## LaClAt2 [R3m]
DFT-PBEsol results
remark: doubtful: it includes the strain energy of another functional's geometry
ΔHf: -1.75 eV/atom

## MnS2 [P63mc]
optPBE-vdW results
ΔHf: -0.72 eV/atom
lab value: MnS2 (hauserite, Pa-3): formation enthalpy = -223.8 kJ/mol (298.15 K)

## Ag2Co5Cu [Cmmm]
DFT (r2SCAN) results
ΔHf: 0.33 eV/atom

## copper iridium iodide (CuIrI6) [C2/m]
r2SCAN+D3(BJ) results
remark: doubtful: it includes the strain energy of another functional's geometry
ΔHf: -0.36 eV/atom

## rubidium cadmium lead telluride (Rb2CdPbTe4) [P42/mcm]
PBEsol+D3(BJ) results
remark: doubtful: it includes the strain energy of another functional's geometry
ΔHf: -0.53 eV/atom

## HgSnSeTe [P3m1]
N12 results
remark: doubtful: it includes the strain energy of another functional's geometry
ΔHf: -0.12 eV/atom

## SnGeSe4 [P-42c]
DFT (LDA) results
remark: doubtful: it relaxed to a cell whose proportions differ from the given one's by over 8%
ΔHf: -0.22 eV/atom

## calcium magnesium telluride (Ca4MgTe5) [R-3m]
DFT (r2SCAN) results
ΔHf: -1.72 eV/atom

## Sc2FeGe4Sn2 [I4/mmm]
hybrid DFT (HSE06) results
ΔHf: -0.09 eV/atom

## Ag2HgSnSTe3 [Cc]
DFT (LDA) results
remark: doubtful: it includes the strain energy of another functional's geometry
ΔHf: -0.10 eV/atom

## TaMoCN [P3m1], P3m1 ordered phase, 19% dissimilar pairs
DFT (r2SCAN) results
ΔHf: -0.58 eV/atom

## L12 FePd3 [Pm-3m], spin-polarized, FM
RPA@PBEsol results
remark: doubtful: it includes the strain energy of another functional's geometry
ΔHf: -0.21 eV/atom
lab value: FePd3 (Pm-3m): formation enthalpy = -63.99 kJ/mol (high-temperature direct synthesis calorimetry)